Compound & Symmetry & System & Functional & Remark & Result & experiment \\
\hline
ordered Zr0.75Ti0.25O2 & I-42m & on the lattice of HfZr3O8 & PBE & - & calculated energy gap 3.3 eV & - \\
ordered In0.5Ga0.5N & P3m1 & +1.5% uniaxial strain along [1-100] & LDA & - & mean atomic volume 13 Å3/atom & - \\
Ba2NiMoSe6 & Fm-3m & at 1.5 GPa & PBEsol & - & lattice parameter a 9.785 Å; density 6.403 g/cm3; nearest-neighbor distance averaged over all atoms 2.616 Å; shortest bond length from Mo to its first coordination sphere 2.501 Å; distance from molybdenum to the furthest atom in its first coordination sphere 2.501 Å; volume change -2.010 % & - \\
1T-TiSe2 & - & -2.4% biaxial strain in the (0001) plane, other dimensions held & PBE+D3(BJ) & - & nearest-neighbor distance averaged over all atoms 2.522 Å; shortest bond length from Se to its first coordination sphere 2.522 Å; distance from selenium to the furthest atom in its first coordination sphere 2.522 Å & - \\
ordered Ge0.25Si0.75 & P3m1 & +2.4% biaxial strain in the (0001) plane, other dimensions held & GLLB-SC & - & effective mass of electrons 0.29 m_0 & - \\
La2Co3Cu3 & Pmmm & - & RPBE & doubtful & N(E) within ~0.2 eV of E_F 0.623 states/eV per atom & - \\
Pd3Fe & Pmmn & - & MACE-MPA-0 (machine-learned potential) & - & shear modulus (VRH average) 50.21 GPa; aggregate Young's modulus Y (VRH) 136.8 GPa; total-energy difference E − E_Pm-3m 9.36 meV atom⁻¹; Poisson's ratio (Hill) 0.362; polycrystalline longitudinal elastic wave velocity v_l 4.691 km s⁻¹; S-wave velocity of the polycrystalline material 2.182 km s⁻¹ & - \\
BP & P-6m2 & -2% biaxial strain in the (0001) plane & r2SCAN & - & effective mass of electrons 0.33 m_0 & unstrained BP (zincblende, F-43m): electron mass 0.67 m_e (300 K) \\
MoO2 & - & atomically thin sheet & PBE0@PBE & - & calculated energy gap 2.4 eV & - \\
Al2SiO5 & Cmcm & - & PBEsol & - & calculated energy gap 5.7 eV & Al2SiO5 (Pnma): band gap 9.1 eV (single crystal, XPS valence edge plus core-level electron energy loss onset) \\
CrSi2 & P6_422 & +1.2% uniaxial strain along [0001] & r2SCAN & - & mean atomic volume 12 Å3/atom & unstrained CrSi2 (P6422): volume 12.02 Å³/atom (diffraction) \\
CSn2N4 & Pm & - & PBE & - & density 5.518 g/cm3; nearest-neighbor distance averaged over all atoms 1.778 Å; lattice parameter a 7.755 Å; cell parameter along the b axis 3.304 Å; c-axis lattice parameter 7.762 Å; conventional unit-cell parameter β 112.4 deg & - \\
Co2NiPt & I4/mmm & on the lattice of Co2NiCu & PBEsol & - & nearest-neighbor distance averaged over all atoms 2.426 Å; Pt-site bond length averaged over the 12 nearest neighbours 2.469 Å & - \\
NaLaO2 & R-3m & - & r2SCAN & - & calculated smallest valence-to-conduction band gap at the same k-point 4.908 eV & - \\
ordered Ga0.25Al0.75As & Cm & Cm order with 42% unlike pairs & PBEsol & - & lattice parameter a 13.31 Å; cell parameter along the b axis 4.015 Å; c-axis lattice parameter 6.953 Å; density 4.087 g/cm3; nearest-neighbor distance averaged over all atoms 2.457 Å & - \\
alpha-quartz SiO2 & - & - & PBEsol & - & mean atomic volume 13 Å3/atom & volume 12.56 Å³/atom (diffraction) \\
ordered Mg0.5Cd0.5Br2 & - & atomically thin sheet & PBE & without LO-TO splitting & highest Γ-point phonon frequency 266 cm^-1 & - \\
PtPd2Cd & C2/m & - & PBEsol & without LO-TO splitting & highest Γ-point phonon frequency 215 cm^-1 & - \\
MnZnAsCl & Cm & - & PBE+D3(BJ) & - & lattice parameter a 7.097 Å; cell parameter along the b axis 4.148 Å; c-axis lattice parameter 6.350 Å; density 4.099 g/cm3; nearest-neighbor distance averaged over all atoms 2.424 Å; conventional unit-cell parameter β 90.38 deg & - \\
TaV2CN2 & Amm2 & - & MACE-MPA-0 (machine-learned potential) & - & shear modulus (VRH average) 129.6 GPa; aggregate Young's modulus Y (VRH) 343.8 GPa; Poisson's ratio (Hill) 0.326; polycrystalline longitudinal elastic wave velocity v_l 7.372 km s⁻¹; S-wave velocity of the polycrystalline material 3.747 km s⁻¹; Debye temperature (elastic) 586.7 K & - \\
gray antimony (Sb) & - & +0.5% biaxial strain in the (0001) plane & PBEsol & doubtful: the k-mesh, or the interpolation on it, may be too coarse & N(E) within ~0.2 eV of E_F 0.069 states/eV per atom & - \\
CoTi & Pm-3m & - & PBEsol & doubtful & net spin moment 0.3 μ_B/atom & - \\
SnHf2SiO8 & Pmmn & - & SevenNet-l3i5 (machine-learned potential) & - & bulk modulus B 211 GPa & - \\
cubic SrSi2 & - & -4.5% biaxial strain in the (111) plane & PET-OMat-S (machine-learned potential) & without LO-TO splitting & highest Γ-point phonon frequency 446 cm^-1 & - \\